DFT results

compound; symmetry; case; method; result; measured
Ti₂CTe₂; I4/mmm; sheet, layer count 1; rev-vdW-DF2; work function 4.71 eV; -
Fe3Ni4; C2/m; (001) surface, 17.4 Å film; DFT-PBE; surface energy 2.11 J/m2; -
AlGaO₃(11-20) surface; R3c; thickness t = 9.8 Å; LAK; theoretical band gap 2.90 eV; AlGaO3 (alloy, R-3c): band gap 6.45 eV (film, XPS energy-loss onset)
LiNiSSe; P3m1; -; PBE+rVV10L; density of states within about 0.2 eV of the Fermi level 0.651 states/eV per atom; -
CdI2-type GeI₂; -; sheet, 4 ML; DFT-PBE; electron affinity 3.78 eV; -
Rb₂PdAgF₆; I4/mmm; -; DFT-PBEsol; lowest optical phonon at the zone centre (negative if imaginary) 44.73 cm⁻¹; -
ordered Sc₀.₅In₀.₅ZrN₂; R3m; neutral In-on-Zr antisite (site 1 of 2), vs. pure elements, 32 atoms/cell; DFT-PBEsol; formation energy 5.56 eV; -
LaIn3; -; (111) film, about 8 Å thick, with Pb for the outermost In; DFT-PBEsol; work function 3.71 eV; -